Calculated properties

orthorhombic Ba₅In₄Te₄S₇ [Imm2]
functional: r²SCAN+rVV10
cell volume per atom: 31.6 Å³ per atom
experiment: volume 31.43 Å³/atom (293 K, diffraction)

orthorhombic AgMnF₃ [Imma]
functional: r²SCAN+U
magnetization M: 0.00 μB per atom

tetragonal VMnCo₂As₂ [I4̄2d]
functional: r²SCAN
magnetization M: 0.67 μB per atom

Li2BaCdBi2 [Amm2]
functional: r²SCAN
formation energy: -0.69 eV atom⁻¹

Fe2VO4 [Imm2]
functional: r²SCAN
cell volume per atom: 10.5 Å³ per atom

trigonal BaSn₂Br₆ [P3̄1m]
functional: HSEsol
calculated minimum vertical gap between the valence and conduction bands: 3.27 eV
calculated band gap in the presence of spin-orbit coupling: 3.19 eV
volumetric mass density: 4.19 g/cc
E_hull (compound itself excluded from the hull): 57 meV per atom

orthorhombic CsThCl₅ [Pnma]
functional: the learned potential PET-MAD (at r²SCAN+rVV10's structures)
formation energy predicted by a machine-learning potential: -2.507 eV atom⁻¹
ΔE vs. the mixture or the other trial (MLIP): 22 meV per atom
pressure predicted by a machine-learning interatomic potential for the DFT-relaxed cell: 0.5 GPa

monoclinic LiTi₂V₂O₆ [C2]
functional: r²SCAN
cell volume per atom: 9.7 Å³ per atom